PET-OMat-S (machine-learned potential) gives Y2ZrP3 (Fmmm) a volume of 21.1 Å³ per atom.
TM predicts that RbFeO₆Cl (No. 149) has a volume of 13.6 Å³ per atom.
DFT-r2SCAN predicts that Nb (Fd-3m) has a volume of 18.7 Å³ per atom. In the lab, Nb (Im-3m) shows a volume of 18.07 Å³/atom (diffraction).
MACE-MPA-0 (machine-learned potential) predicts that CsNaLiTaS₄ (No. 82) (pressurized to 1 GPa) has a volume of 27.6 Å³ per atom.
AM05 predicts that Sr₂Ca (No. 166) has a volume of 49.1 Å³ per atom.
DFT-HSE06 gives Ga (Cmcm) a volume of 18.6 Å³ per atom. Experiment gives it a volume of 18.68 Å³/atom (257 K, diffraction).
DFT (LDA) gives Y₂Ni₄Ge₂SbAs (No. 38) a volume of 15.9 Å³ per atom.
PET-OMat-S (machine-learned potential) predicts that B₃PAsSb (No. 44) has a volume of 14.6 Å³ per atom.
LC-ωPBE gives Mg₂CdZnS₄ (No. 121) a volume of 21.9 Å³ per atom.
MACE-MPA-0 (machine-learned potential) predicts that Mg2Cu2AsP (Imma) has a volume of 16.0 Å³ per atom.
r2SCAN+SOC predicts that SnGeSi₈C₂ (No. 8) (remark: doubtful: it relaxed to a cell whose proportions differ from the given one's by over 8%) has a volume of 18.3 Å³ per atom.
r2SCAN+D3(BJ) gives AgGaS₂ (silver gallium sulfide) (No. 156) a volume of 18.5 Å³ per atom. Experiment gives AgGaS2 (I-42d) a volume of 21.30 Å³/atom (diffraction).
r2SCAN+D3(BJ) predicts that VMoNbS₆ (No. 8) (-1% equibiaxial strain in (001)) has a volume of 17.7 Å³ per atom.
DFT-PBEsol predicts that MoPt₂Au₂ (No. 164) (ε_[11̄00] = +2%, uniaxial) has a volume of 15.9 Å³ per atom.
HSE06+D3(BJ) gives Cd₅HgS₄Se₂ (No. 5) a volume of 21.8 Å³ per atom.
DFT-HSE06 gives Ba₂TaO₄ (No. 139) (pressurized to 2 GPa) a volume of 15.7 Å³ per atom.